DFT results

Q: What does DFT-r2SCAN give for monoclinic Hf₅CaN₆ in C2/m, No. 12?
A: The ρλ along the worst axis is 14.7 ×10⁻¹⁶ Ω m².

Experimentally, SnSe (Pnma) has a band gap of 0.94 eV (orthorhombic Pnma layered, powder, 300 K, diffuse reflectance).
Q: What does DFT-HSE06 give for alpha-SnSe?
A: The calculated Eg is 1.04 eV.

Q: What does DFT-r2SCAN give for tetragonal FePrSi in P4/nmm, No. 129?
A: The volume per atom is 20.1 Å³/atom.

Task: estimate the DFT-r2SCAN result for tetragonal Ga₂CuRh₂MnTi₂ in P4̄m2, No. 115.
Answer: volume per atom 13.4 Å³/atom

Q: What does DFT-HSE06 give for orthorhombic UPtNaS₃ in Cmcm, No. 63?
A: The calculated Eg is 1.12 eV.

Task: estimate the DFT-r2SCAN result for trigonal ScZnAgF₆ in P3̄1c, No. 163.
Answer: F 2p PDOS per atom integrated over occupied states 5.7 and F 2p-band center vs. VBM (occupied states) -4.20 eV

Q: What does DFT-r2SCAN give for monoclinic Rh₃RuV₂ in P2/m, No. 10?
A: The maximum local spin magnetic moment μ_spin within a sphere is 0.73 μ_B.

Q: What does DFT-HSE06 give for O3-ScNaO₂?
A: The calculated smallest valence-to-conduction band separation at the same k-point is 6.54 eV and the calculated fundamental gap including spin–orbit effects is 5.82 eV.

Task: estimate the DFT-r2SCAN result for orthorhombic Li₂SiSeS₂ in Cmc2₁, No. 36.
Answer: EFG tensor eigenvalue Vzz for Se -32.0 ×10²¹ V/m², ηQ(Se) 0.71, EFG tensor eigenvalue Vzz for S 12.5 ×10²¹ V/m², ηQ(S) 0.05, magnitude of e²qQ/h at the S site 20.9 MHz and frequency of the uppermost S NQR line 10.5 MHz

Task: estimate the r²SCAN+rVV10 result for Ba6BiSb2As in P21/c.
Answer: mh* along b 2.7 m_e, mh* (5° from a) 3.0 m_e and mh* (5° from c*) 5.5 m_e

Q: What does DFT-r2SCAN give for tetragonal NiCaGe₃ in I4mm, No. 107?
A: The Drude plasma frequency is 4.69 eV, the RMS Fermi velocity is 6.74 ×10⁵ m/s, the ρ0λ product is 16.3 ×10⁻¹⁶ Ω m², the lowest Drude plasma frequency is 4.23 eV, the maximum plasma frequency is 4.91 eV and the electrical resistivity times electron mean free path (ρ·λ) for transport along the best axis is 15.5 ×10⁻¹⁶ Ω m².

Q: What does r²SCAN+rVV10 give for rhombohedral Mn₂Se₃ in R3̄m, No. 166?
A: The formation energy from the elements is -0.75 eV/atom.